First-principles data

HSE12s gives Ba2GeO6Ti [P4/mmm] (on the lattice of Ba2ZrGeO6) a strong-absorption onset (α = 10 μm⁻¹) of 4.260 eV, a R(589 nm) of 14.79 %, a refractive index n (λ = 589 nm) of 2.249, an imaginary part of the refractive index at 589 nm of 0.000, a refractive index n (λ = 193 nm) of 1.727 and an imaginary part of the refractive index at 193 nm of 0.770.
HSE06 predicts that LaOS2Sc [P4/nmm] has a strong-absorption onset (α = 10 μm⁻¹) of 3.285 eV, a R(589 nm) of 20.04 %, a refractive index n (λ = 589 nm) of 2.621, an imaginary part of the refractive index at 589 nm of 0.018, a refractive index n (λ = 193 nm) of 2.144 and an imaginary part of the refractive index at 193 nm of 1.261.
HSE06 gives BaCaAl4O8 [Pm] (-0.75% biaxial strain in the (100) plane) a strong-absorption onset (α = 10 μm⁻¹) of 7.001 eV, a R(589 nm) of 7.283 %, a refractive index n (λ = 589 nm) of 1.739, an imaginary part of the refractive index at 589 nm of 0.000, a refractive index n (λ = 193 nm) of 2.009 and an imaginary part of the refractive index at 193 nm of 0.035.
PBEsol predicts that ZnO [P3m1] (+3.6% biaxial strain in the (0001) plane, other dimensions held) has a strong-absorption onset (α = 10 μm⁻¹) of 2.329 eV, a R(589 nm) of 14.46 %, a refractive index n (λ = 589 nm) of 2.121, an imaginary part of the refractive index at 589 nm of 0.421, a refractive index n (λ = 193 nm) of 1.949 and an imaginary part of the refractive index at 193 nm of 0.740. When unstrained ZnO (phase not stated) is measured, the refractive index is 2.01 (single value).
evGW0@PBEsol predicts that Li8O16Se3W [P2] has a strong-absorption onset (α = 10 μm⁻¹) of 5.991 eV, a R(589 nm) of 8.269 %, a refractive index n (λ = 589 nm) of 1.807, an imaginary part of the refractive index at 589 nm of 0.000, a refractive index n (λ = 193 nm) of 2.216 and an imaginary part of the refractive index at 193 nm of 0.355.
HSE06 gives CrPRu [Pnma] (at 2.5 GPa) a strong-absorption onset (α = 10 μm⁻¹) of 1.212 eV, a R(589 nm) of 54.20 %, a refractive index n (λ = 589 nm) of 4.947, an imaginary part of the refractive index at 589 nm of 2.799, a refractive index n (λ = 193 nm) of 1.961 and an imaginary part of the refractive index at 193 nm of 1.998.
r2SCAN gives CsCuSe [P63/mmc] a strong-absorption onset (α = 10 μm⁻¹) of 2.291 eV, a R(589 nm) of 21.62 %, a refractive index n (λ = 589 nm) of 2.666, an imaginary part of the refractive index at 589 nm of 0.408, a refractive index n (λ = 193 nm) of 2.219 and an imaginary part of the refractive index at 193 nm of 1.248.
r2SCAN predicts that chalcopyrite copper aluminum disulfide [I-42d] has a strong-absorption onset (α = 10 μm⁻¹) of 3.418 eV, a R(589 nm) of 20.76 %, a refractive index n (λ = 589 nm) of 2.674, an imaginary part of the refractive index at 589 nm of 0.000, a refractive index n (λ = 193 nm) of 2.708 and an imaginary part of the refractive index at 193 nm of 0.999. When it is measured, the refractive index is 2.4 (chalcopyrite).
OFR2 predicts that MgO3V [Cmcm] has a strong-absorption onset (α = 10 μm⁻¹) of 4.477 eV, a R(589 nm) of 12.42 %, a refractive index n (λ = 589 nm) of 1.978, an imaginary part of the refractive index at 589 nm of 0.407, a refractive index n (λ = 193 nm) of 2.195 and an imaginary part of the refractive index at 193 nm of 1.071.
r²SCANh gives indium monosulfide [Pnnm] (+3.38% shear strain between [010] and [100]) a strong-absorption onset (α = 10 μm⁻¹) of 2.794 eV, a R(589 nm) of 24.93 %, a refractive index n (λ = 589 nm) of 2.994, an imaginary part of the refractive index at 589 nm of 0.000, a refractive index n (λ = 193 nm) of 2.018 and an imaginary part of the refractive index at 193 nm of 2.041.
r2SCAN predicts that AuSe3ThTl [Cmcm] has a strong-absorption onset (α = 10 μm⁻¹) of 2.459 eV, a R(589 nm) of 31.75 %, a refractive index n (λ = 589 nm) of 3.575, an imaginary part of the refractive index at 589 nm of 0.147, a refractive index n (λ = 193 nm) of 1.877 and an imaginary part of the refractive index at 193 nm of 1.661.
r2SCAN predicts that Cd2SeS [Pmc21] has a strong-absorption onset (α = 10 μm⁻¹) of 3.048 eV, a R(589 nm) of 20.06 %, a refractive index n (λ = 589 nm) of 2.594, an imaginary part of the refractive index at 589 nm of 0.251, a refractive index n (λ = 193 nm) of 2.430 and an imaginary part of the refractive index at 193 nm of 1.405. In experiments on Cd2SeS (alloy, P63mc), the refractive index is 2.35 (film, transmission).
HSE06+D3(BJ) gives downeyite (selenium dioxide) (at 1.5 GPa) a strong-absorption onset (α = 10 μm⁻¹) of 5.402 eV, a R(589 nm) of 11.84 %, a refractive index n (λ = 589 nm) of 2.049, an imaginary part of the refractive index at 589 nm of 0.000, a refractive index n (λ = 193 nm) of 2.852 and an imaginary part of the refractive index at 193 nm of 1.137. Experimentally, SeO2 (P42/mbc) at ambient pressure has a refractive index of 1.76 (at 589 nm).
r²SCAN+rVV10 predicts that O8Se3Te [Pm] (+2% uniaxial strain along [010]) has a strong-absorption onset (α = 10 μm⁻¹) of 4.263 eV, a R(589 nm) of 14.24 %, a refractive index n (λ = 589 nm) of 2.212, an imaginary part of the refractive index at 589 nm of 0.000, a refractive index n (λ = 193 nm) of 2.096 and an imaginary part of the refractive index at 193 nm of 1.520.
PBEsol gives PbZrO3 [Amm2] a strong-absorption onset (α = 10 μm⁻¹) of 3.744 eV, a R(589 nm) of 20.49 %, a refractive index n (λ = 589 nm) of 2.654, an imaginary part of the refractive index at 589 nm of 0.000, a refractive index n (λ = 193 nm) of 2.340 and an imaginary part of the refractive index at 193 nm of 2.083. Measurements on PbZrO3 (Pbam) find a refractive index of 2.2 (at 589 nm, greatest principal value).
r2SCAN predicts that bismuth titanate [I4/mmm] has a strong-absorption onset (α = 10 μm⁻¹) of 3.529 eV, a R(589 nm) of 22.50 %, a refractive index n (λ = 589 nm) of 2.805, an imaginary part of the refractive index at 589 nm of 0.000, a refractive index n (λ = 193 nm) of 2.592 and an imaginary part of the refractive index at 193 nm of 2.091. In experiments on Bi4Ti3O12 (phase not stated), the refractive index is 2.59 (single crystal).
r2SCAN gives CdI3 [C2] (+0.8% biaxial strain in the (100) plane) a strong-absorption onset (α = 10 μm⁻¹) of 2.522 eV, a R(589 nm) of 20.16 %, a refractive index n (λ = 589 nm) of 2.630, an imaginary part of the refractive index at 589 nm of 0.003, a refractive index n (λ = 193 nm) of 2.068 and an imaginary part of the refractive index at 193 nm of 0.858.
PBEsol predicts that Mg2N4SiSn [I-42m] (-0.5% uniaxial strain along [001]) has a strong-absorption onset (α = 10 μm⁻¹) of 3.354 eV, a R(589 nm) of 19.87 %, a refractive index n (λ = 589 nm) of 2.602, an imaginary part of the refractive index at 589 nm of 0.124, a refractive index n (λ = 193 nm) of 2.433 and an imaginary part of the refractive index at 193 nm of 1.153.
r2SCAN predicts that Ge2SiSnTe8 [P-4] (remark: doubtful: it relaxed to a cell whose proportions differ from the given one's by over 8%) has a strong-absorption onset (α = 10 μm⁻¹) of 1.696 eV, a R(589 nm) of 34.38 %, a refractive index n (λ = 589 nm) of 3.438, an imaginary part of the refractive index at 589 nm of 1.123, a refractive index n (λ = 193 nm) of 1.427 and an imaginary part of the refractive index at 193 nm of 1.847.
MGGAC gives AlO4W [C2/m] a strong-absorption onset (α = 10 μm⁻¹) of 3.568 eV, a R(589 nm) of 18.65 %, a refractive index n (λ = 589 nm) of 2.519, an imaginary part of the refractive index at 589 nm of 0.046, a refractive index n (λ = 193 nm) of 1.575 and an imaginary part of the refractive index at 193 nm of 0.791.
mTASK gives 4H-tin disulfide (+1% uniaxial strain along [11-20]) a strong-absorption onset (α = 10 μm⁻¹) of 3.956 eV, a R(589 nm) of 17.97 %, a refractive index n (λ = 589 nm) of 2.472, an imaginary part of the refractive index at 589 nm of 0.000, a refractive index n (λ = 193 nm) of 2.673 and an imaginary part of the refractive index at 193 nm of 0.882. Measurements on unstrained SnS2 (P-3m1) find a refractive index of 2.16 (at 589 nm, least principal value).
DD-r²SCANH gives Al3B3N3SbP2 [P31m] (+0.75% biaxial strain in the (0001) plane) a strong-absorption onset (α = 10 μm⁻¹) of 3.377 eV, a R(589 nm) of 23.82 %, a refractive index n (λ = 589 nm) of 2.905, an imaginary part of the refractive index at 589 nm of 0.049, a refractive index n (λ = 193 nm) of 2.495 and an imaginary part of the refractive index at 193 nm of 1.726.
LAK gives Cl6PtRa [R-3m] (+1.5% biaxial strain in the (0001) plane, other dimensions held) a strong-absorption onset (α = 10 μm⁻¹) of 2.949 eV, a R(589 nm) of 14.60 %, a refractive index n (λ = 589 nm) of 2.236, an imaginary part of the refractive index at 589 nm of 0.001, a refractive index n (λ = 193 nm) of 1.273 and an imaginary part of the refractive index at 193 nm of 0.502.
PBEsol0 predicts that BeHg3S3Te [Amm2] has a strong-absorption onset (α = 10 μm⁻¹) of 2.606 eV, a R(589 nm) of 24.13 %, a refractive index n (λ = 589 nm) of 2.889, an imaginary part of the refractive index at 589 nm of 0.328, a refractive index n (λ = 193 nm) of 2.358 and an imaginary part of the refractive index at 193 nm of 1.180.
r2SCAN predicts that Rb2TiClBr5 [I4mm] (on the lattice of Rb2ZrClBr5) has a strong-absorption onset (α = 10 μm⁻¹) of 2.228 eV, a R(589 nm) of 19.70 %, a refractive index n (λ = 589 nm) of 2.579, an imaginary part of the refractive index at 589 nm of 0.194, a refractive index n (λ = 193 nm) of 1.473 and an imaginary part of the refractive index at 193 nm of 0.371.
r2SCAN gives calcium hexafluorosilicate [R-3] (+2% uniaxial strain along [0001]) (remark: doubtful: it relaxed to a cell whose proportions differ from the given one's by over 8%) a strong-absorption onset (α = 10 μm⁻¹) of 9.873 eV, a R(589 nm) of 2.483 %, a refractive index n (λ = 589 nm) of 1.374, an imaginary part of the refractive index at 589 nm of 0.000, a refractive index n (λ = 193 nm) of 1.435 and an imaginary part of the refractive index at 193 nm of 0.000.
HSE06 predicts that AuBSe2 [I-42d] has a strong-absorption onset (α = 10 μm⁻¹) of 2.778 eV, a R(589 nm) of 29.28 %, a refractive index n (λ = 589 nm) of 3.356, an imaginary part of the refractive index at 589 nm of 0.092, a refractive index n (λ = 193 nm) of 2.006 and an imaginary part of the refractive index at 193 nm of 1.644.
SOGGA gives GeS3Sr2 [C2/c] a strong-absorption onset (α = 10 μm⁻¹) of 2.614 eV, a R(589 nm) of 26.43 %, a refractive index n (λ = 589 nm) of 3.116, an imaginary part of the refractive index at 589 nm of 0.000, a refractive index n (λ = 193 nm) of 1.700 and an imaginary part of the refractive index at 193 nm of 1.525.
r2SCAN predicts that YLuH2O2S2 [Pm] (-1.2% biaxial strain in the (001) plane) has a strong-absorption onset (α = 10 μm⁻¹) of 4.011 eV, a R(589 nm) of 15.66 %, a refractive index n (λ = 589 nm) of 2.310, an imaginary part of the refractive index at 589 nm of 0.000, a refractive index n (λ = 193 nm) of 2.247 and an imaginary part of the refractive index at 193 nm of 1.375.
rVV10 predicts that xenon [Fm-3m] has a strong-absorption onset (α = 10 μm⁻¹) of 6.567 eV, a R(589 nm) of 6.841 %, a refractive index n (λ = 589 nm) of 1.708, an imaginary part of the refractive index at 589 nm of 0.000, a refractive index n (λ = 193 nm) of 2.190 and an imaginary part of the refractive index at 193 nm of 0.134. Experimentally, Xe (solid, Fm-3m) has a refractive index of 1.485 (at 589 nm, 80 K).
RS-DDH predicts that AuInS2 [Pna21] has a strong-absorption onset (α = 10 μm⁻¹) of 3.178 eV, a R(589 nm) of 21.76 %, a refractive index n (λ = 589 nm) of 2.748, an imaginary part of the refractive index at 589 nm of 0.000, a refractive index n (λ = 193 nm) of 2.411 and an imaginary part of the refractive index at 193 nm of 1.625.
GW (G₀W₀@HSE06) gives chalcopyrite AgInSe2 [I-42d] (+2.4% uniaxial strain along [001]) a strong-absorption onset (α = 10 μm⁻¹) of 2.254 eV, a R(589 nm) of 24.21 %, a refractive index n (λ = 589 nm) of 2.876, an imaginary part of the refractive index at 589 nm of 0.393, a refractive index n (λ = 193 nm) of 2.283 and an imaginary part of the refractive index at 193 nm of 1.479. Experimentally, unstrained AgInSe2 (chalcopyrite, I-42d) has a refractive index of 2.62 (at 10600 nm).